Computed values

Li2Ta3Nb3O16 (space group C2, no. 5) by r2SCAN+D3(BJ) -> average high-frequency dielectric constant 4.978, zero-frequency electronic refractive index (directional average) 2.231
Li2InYSe4 (space group P2/m, no. 10) by r2SCAN+D3(BJ) (remark: doubtful) -> average high-frequency dielectric constant 6.987, zero-frequency electronic refractive index (directional average) 2.643
Ba4N2FCl (space group R-3m, no. 166) by r²SCAN (remark: doubtful) -> average high-frequency dielectric constant 4.775, zero-frequency electronic refractive index (directional average) 2.185
CsSrF3 (space group R-3c) by r²SCAN -> average high-frequency dielectric constant 2.174, zero-frequency electronic refractive index (directional average) 1.474, linear birefringence (e-ray index minus o-ray index) -0.004
NaAlSnTeSe3 (space group P1, no. 1) by r2SCAN+D3(BJ)-ATM -> average high-frequency dielectric constant 5.451, zero-frequency electronic refractive index (directional average) 2.335
Rb4HFBr2 (space group P2/m) by r²SCAN -> average high-frequency dielectric constant 2.432, zero-frequency electronic refractive index (directional average) 1.559
KAgZrF6 (space group P312, no. 149) by LDA -> average high-frequency dielectric constant 2.195, zero-frequency electronic refractive index (directional average) 1.482, linear birefringence (e-ray index minus o-ray index) -0.087
LuSbO4 (space group I41/a, no. 88) by PBEsol -> average high-frequency dielectric constant 4.818, zero-frequency electronic refractive index (directional average) 2.195, linear birefringence (e-ray index minus o-ray index) -0.055
KNaAg2C4N4 (space group P2/m) by GAM -> average high-frequency dielectric constant 2.453, zero-frequency electronic refractive index (directional average) 1.566
AgAuAl2S4 (space group I-4) by PBEsol (remark: doubtful) -> average high-frequency dielectric constant 7.031, zero-frequency electronic refractive index (directional average) 2.652
BiSbNb2O8 (space group P-1) by r2SCAN+D3(BJ)-ATM -> average high-frequency dielectric constant 5.433, zero-frequency electronic refractive index (directional average) 2.331
Na2LiAlI4 (space group I4/mmm, no. 139) by PBEsol (remark: doubtful) -> average high-frequency dielectric constant 6.574, zero-frequency electronic refractive index (directional average) 2.564
MgZn3S3Se (space group R3m, no. 160) by r2SCAN+D3(BJ)-ATM -> average high-frequency dielectric constant 5.180, zero-frequency electronic refractive index (directional average) 2.276, linear birefringence (e-ray index minus o-ray index) -0.030
Na2SeO4 (space group I-42m), on the lattice of Na2TeO4 by AM05 -> average high-frequency dielectric constant 2.052, zero-frequency electronic refractive index (directional average) 1.433, linear birefringence (e-ray index minus o-ray index) 0.006 [measured: unstrained Na2SeO4 (Fddd): refractive index = 1.534 (powder, at 589 nm, greatest principal value, grain immersion)]
ScInN2 (space group Pmmm, no. 47) by PBEsol (remark: doubtful) -> average high-frequency dielectric constant 9.732, zero-frequency electronic refractive index (directional average) 3.120
InAlGaP3 (space group Cc, no. 9) by r²SCAN -> average high-frequency dielectric constant 8.733, zero-frequency electronic refractive index (directional average) 2.955